{"formula": "rhombohedral In4NAs3", "sg": "R3m", "case": "-2.4% isotropic strain within the (0001) plane", "xc": "r²SCAN", "remark": "without LO-TO splitting", "top optical phonon [cm⁻¹]": 500}
{"formula": "ZrTi2Si2", "sg": "P4/mbm", "xc": "GGA-PBEsol", "remark": "without LO-TO splitting", "top optical phonon [cm⁻¹]": 440}
{"formula": "rhombohedral PtTe", "sg": "R-3m", "case": "-1.6% isotropic strain within the (0001) plane", "xc": "optB88-vdW", "remark": "without LO-TO splitting", "top optical phonon [cm⁻¹]": 167, "experiment": "PtTe (R-3m): highest zone-centre phonon 185.1 cm⁻¹ (film, Raman)"}
{"formula": "tetragonal SrMgO2", "sg": "P4/nmm", "case": "in the BaMgO2 lattice", "xc": "r²SCAN", "remark": "without LO-TO splitting", "top optical phonon [cm⁻¹]": 545}
{"formula": "monoclinic cobalt pyrophosphate", "sg": "C2/m", "xc": "HSE", "remark": "without LO-TO splitting", "top optical phonon [cm⁻¹]": 1167}
{"formula": "monoclinic Mo2W2Se7S", "sg": "Cm", "xc": "PET-MAD-S 1.6+D3(BJ) (machine-learned potential)", "remark": "without LO-TO splitting", "top optical phonon [cm⁻¹]": 398}
{"formula": "Rb2ZrI6", "sg": "Fm-3m", "xc": "PET-MAD-S 1.6 (machine-learned potential)", "remark": "without LO-TO splitting", "top optical phonon [cm⁻¹]": 178}
{"formula": "Fe2CoPd2Ni", "sg": "P4mm", "xc": "r²SCAN", "remark": "without LO-TO splitting", "top optical phonon [cm⁻¹]": 259}
{"formula": "tetragonal BaAg2S2", "sg": "I41/amd", "xc": "r²SCAN", "remark": "without LO-TO splitting", "top optical phonon [cm⁻¹]": 332}
{"formula": "hexagonal manganese telluride", "sg": "P63mc", "case": "in the CdTe lattice", "xc": "GGA-PBEsol", "remark": "without LO-TO splitting", "top optical phonon [cm⁻¹]": 152, "experiment": "MnTe (F-43m): highest zone-centre phonon 190 cm⁻¹ (film, 17 K, Raman scattering)"}
{"formula": "MgCdHgZnSe4", "sg": "Pm", "xc": "GGA-PBEsol", "remark": "without LO-TO splitting", "top optical phonon [cm⁻¹]": 282}
{"formula": "W5Cr", "sg": "P4/mmm", "xc": "GGA-PBEsol", "remark": "without LO-TO splitting", "top optical phonon [cm⁻¹]": 295}
{"formula": "orthorhombic Cd2HgTe3", "sg": "Cmc21", "xc": "GGA-PBEsol", "remark": "without LO-TO splitting", "top optical phonon [cm⁻¹]": 152}
{"formula": "pyrochlore Lu2V2O7", "sg": "Fd-3m", "case": "P = 3 GPa", "xc": "r²SCAN", "remark": "without LO-TO splitting", "top optical phonon [cm⁻¹]": 743}
{"formula": "rhombohedral WTe3Se8", "sg": "R-3m", "case": "P = 4 GPa", "xc": "r2SCAN+rVV10", "remark": "without LO-TO splitting", "top optical phonon [cm⁻¹]": 227}
{"formula": "Mg2CdZnO4", "sg": "Amm2", "xc": "PET-OMAD-S+D3(BJ) (machine-learned potential)", "remark": "without LO-TO splitting", "top optical phonon [cm⁻¹]": 589}
{"formula": "rhombohedral Lu2Ru3Pt", "sg": "R-3m", "case": "in the La2Ru3Pt lattice", "xc": "GGA-PBEsol", "remark": "without LO-TO splitting", "top optical phonon [cm⁻¹]": 214}
{"formula": "cubic Ti3Sn", "sg": "Pm-3m", "case": "under uniaxial strain of +1% in the [111] direction, other dimensions fixed", "xc": "GGA-PBEsol", "remark": "without LO-TO splitting", "top optical phonon [cm⁻¹]": 247}
{"formula": "ZrSiC2", "sg": "P63mc", "xc": "PET-OMAD-S (machine-learned potential)", "remark": "without LO-TO splitting", "top optical phonon [cm⁻¹]": 813}
{"formula": "cubic La3AlC", "sg": "Pm-3m", "xc": "HSE", "remark": "without LO-TO splitting", "top optical phonon [cm⁻¹]": 143}
{"formula": "CsRb2InBr4", "sg": "P2/m", "case": "+1.2% uniaxial strain along [010]", "xc": "r²SCAN", "remark": "without LO-TO splitting", "top optical phonon [cm⁻¹]": 101}
{"formula": "monoclinic TlSbF4", "sg": "C2", "xc": "GGA-PBEsol", "remark": "doubtful: it relaxed to a cell whose proportions differ from the given one's by over 8%; without LO-TO splitting", "top optical phonon [cm⁻¹]": 473}
{"formula": "Rb2PdO2", "sg": "Cmc21", "xc": "GGA-PBEsol", "remark": "without LO-TO splitting", "top optical phonon [cm⁻¹]": 521}
{"formula": "thortveitite-type scandium pyrogermanate", "sg": "C2/m", "case": "+0.75% isotropic strain within the (100) plane", "xc": "GGA-PBEsol", "remark": "without LO-TO splitting", "top optical phonon [cm⁻¹]": 988}